Calculated properties

Experiment gives O3RuSr (orthorhombic) a saturation moment per atom of 0.28 μB (low temperature). When cubic O3RuSr is calculated with DFT-PBE (remark: doubtful), the net magnetic moment μ is 0.30 μB per atom.
We ran CHGNet 0.3.0 (machine-learned potential) on silver lithium sulfide (Ag3LiS2) (Ibam) (+0.75% uniaxial strain along [100]) (remark: doubtful: it relaxed to a cell whose proportions differ from the given one's by over 8%) and found that its strain energy is 0.013 meV per atom and its stress along the uniaxial loading direction (positive for tension) is 0.025 GPa.
We ran revPBE on tungsten oxide (WO2) (P42/mnm) (on the lattice of SnO2) and found that its near-Fermi-level density of states (DOS, window half-width ≈ 0.2 eV) is 0.967 states/eV per atom.
We ran rSCAN on Ni2PdSn (Fm-3m) (on the lattice of Ni2CuSn) and found that its net magnetic moment μ is 0.00 μB per atom.
We ran TPSS on Zr2HfTiO8 (P1) and found that its atomic volume is 11.3 Å³/atom.
We ran PET-OMAD-S (machine-learned potential) on chalcopyrite CuGaTe2 (I-42d) (-1.6% biaxial strain in the (001) plane) and found that its lowest zone-centre optic mode frequency (negative when imaginary) is 51.69 cm-1.
In experiments on NW (P-6m2), the bulk modulus is 342 GPa (powder, hydrostatic volume compression). When WC-type NW is calculated with CHGNet 0.3.0 (machine-learned potential), the bulk modulus B0 is 340 GPa.
When Pb2SeTe (P3m1) is calculated with DFT-PBEsol (remark: without LO-TO splitting), the ω_max(Γ) is 121 cm-1.
When barium lead zirconium oxide (BaPbZr2O6) (Cm) is calculated with DFT (LDA), the calculated direct band gap is 3.704 eV.
When C2SbTa (R3m) is calculated with r2SCAN+rVV10, the lowest zone-centre optic mode frequency (negative when imaginary) is 75.54 cm-1.
Experimentally, CsF6Sb (R-3) has a volume of 18.62 Å³/atom (diffraction). We ran DFT-r2SCAN on CsF6Sb (R-3) and found that its atomic volume is 18.4 Å³/atom.
When scandium aluminum nitride (ScAlN2) (R-3m) is calculated with MACE-MPA-0+D3(BJ) (machine-learned potential), the atomic volume is 9.7 Å³/atom.
We ran DFT-PBE on sodium rhenium sulfide (NaReS4) (I41/amd) and found that its density is 3.193 g/cm^3, its mean nearest-neighbor separation is 2.282 Å, its cell parameter a is 6.961 Å, its c-axis lattice parameter is 14.48 Å and its mean distance between the sodium site and the 12 closest atoms is 3.694 Å.
We ran DFT-PBE on CSi6Sn (P-42m) and found that its bulk modulus B0 is 90 GPa.
When titanium aluminum boride (Ti3AlB2) (P63/mmc) (on the lattice of Ti3AlC2) is calculated with PBE+SOC, the near-Fermi-level density of states (DOS, window half-width ≈ 0.4 eV) is 0.650 states/eV per atom.
When scandium lead tantalum oxide (ScPb2TaO6) (Pmm2) is calculated with DFT-r2SCAN, the ΔHf is -2.61 eV/atom.
When SiGe (I-4m2) is calculated with GFN1-xTB (tight binding), the atomic volume is 17.9 Å³/atom.
When unstrained LiBr (rocksalt, Fm-3m) is measured, the bulk modulus is 23.8 GPa (293 K). We ran DFT-PBE on lithium bromide (LiBr) (Fm-3m) (on the lattice of LiCl) and found that its bulk modulus B0 is 59 GPa.
When intermetallic Li4CoAuIn2 (R3m) is calculated with DFT-PBEsol, the atomic volume is 15.4 Å³/atom.
When GaInPSb (R3m) (-1.6% uniaxial strain along [0001]) is calculated with rev-vdW-DF2, the atomic volume is 27.9 Å³/atom.
When Sb2Si2O7 (Fd-3m) is calculated with SevenNet-0 (machine-learned potential), the atomic volume is 10.8 Å³/atom.
When GeS6SiSn (Cc) (-3% biaxial strain in the (001) plane, other dimensions held) is calculated with LAK, the electron effective mass is 0.63 m_0.
When hcp Fe (+1.5% biaxial strain in the (0001) plane) is calculated with r2SCAN+rVV10, the near-Fermi-level density of states (DOS, window half-width ≈ 0.2 eV) is 1.186 states/eV per atom, the average vF is 3.728 10⁵ m/s, the strain energy is 8.951 meV per atom and the mean in-plane stress (negative in compression) is 9.755 GPa.
We ran DFT-PBE on CaO2RuS (P4/mmm) and found that its near-Fermi-level density of states (DOS, window half-width ≈ 0.2 eV) is 0.557 states/eV per atom.